Sr2SiGeF2 [Cm]; HSE06 hybrid DFT; volume 21 Å³/atom
In3B2PAs4 [Imm2]; r2SCAN meta-GGA; volume 21 Å³/atom
strontium chromium nitride Sr2CrN3 [P-1]; HSE06 hybrid DFT; volume 15 Å³/atom; vs measured: volume = 15.60 Å³/atom (173 K, diffraction)
delafossite CuAlO2 [R-3m]; MACE-MPA-0 (machine-learned potential); volume 10 Å³/atom; vs measured: volume = 10.04 Å³/atom (diffraction)
LaLu3O4Bi4S8 [I4mm]; SevenNet-0+D3(BJ) (machine-learned potential); volume 21 Å³/atom
Ti-Ir-Rh-Al compound TiIrRhAl [Imm2]; HSE06 hybrid DFT; volume 14 Å³/atom
titanium vanadium oxide TiVO3 [R3c]; r2SCAN meta-GGA (remark: not the ground state); volume 10 Å³/atom
Ti-Fe-Al compound Ti4Fe5Al [P4/mmm]; EAM (force field); volume 14 Å³/atom